Q: What does r²SCAN give for Sn₃GeO₈ (space group Cmmm)?
A: The computed min. direct gap is 1.668 eV.

Task: estimate the PBE result for β-gallium(III) oxide (space group C2/m) (ε_biax = +1% in the (001) plane).
Answer: computed min. direct gap 1.839 eV
Experimentally, unstrained Ga2O3 (β, C2/m) has a smallest direct gap of 4.9 eV (ARPES).

Task: estimate the HSE06@PBE result for SnGeSiN4 (space group Pm) (-1% uniaxial strain along [100]).
Answer: computed min. direct gap 3.006 eV

Q: What does SCAN give for kawazulite (Bi₂SeTe₂)?
A: The computed min. direct gap is 0.157 eV.
In experiments on Bi2SeTe2 (R-3m), the band gap is 0.3 eV (kawazulite, rhombohedral tetradymite-type, single crystal, 295 K, infrared reflectance with Kramers-Kronig analysis).

Q: What does r²SCAN give for Sr2ZrTiO6 (space group Amm2) (at 2 GPa)?
A: The computed min. direct gap is 3.428 eV.

Q: What does PBE give for silver chloride (space group P6₃mc)?
A: The computed min. direct gap is 1.197 eV.
Measurements on AgCl (Fm-3m) find a smallest direct gap of 5.15 eV (single crystal, direct transition at zone centre).

Task: estimate the HSEsol result for 2H-tin disulfide.
Answer: computed min. direct gap 2.091 eV
As measured, SnS2 (P-3m1) has a smallest direct gap of 2.88 eV (CdI2 type, single crystal, forbidden direct transitions, optical absorption).

Q: What does PBEsol give for ZrWO₅ (space group I4mm) (at 6 GPa)?
A: The computed min. direct gap is 1.495 eV.

Q: What does HSE06 give for titanium orthosilicate (space group F4̄3m)?
A: The computed min. direct gap is 6.123 eV.

Q: What does LDA give for BaPbHf₂O₆ (space group P4/mmm)?
A: The computed min. direct gap is 3.533 eV.

Q: What does PBE give for rhodium(III) oxide (space group R3̄c) (ε_biax = -0.75% in the (101̄0) plane)?
A: The computed min. direct gap is 0.806 eV.
Experiment gives unstrained Rh2O3 (III, Pbca) a band gap of 1.2 eV.

Q: What does GW (G0W0@PBEsol) give for CuPt-ordered GaAlAs₂ (at 1 GPa)?
A: The computed min. direct gap is 1.550 eV.

Q: What does PBE0@PBE give for MgCdZn₆O₈ (space group Cm) (ε_biax = +1% in the (001) plane)?
A: The computed min. direct gap is 3.208 eV.

Task: estimate the PBE result for rhombohedral BTO (ε_biax = -3% in the (0001) plane).
Answer: computed min. direct gap 2.792 eV
When unstrained BaTiO3 (P4mm) is measured, the smallest direct gap is 3.05 eV (298 K, optical absorption).

Task: estimate the HSE03 result for ScYO₃ (space group Cm).
Answer: computed min. direct gap 5.266 eV

Q: What does r²SCAN give for RbAsF6 (space group R-3)?
A: The computed min. direct gap is 6.650 eV.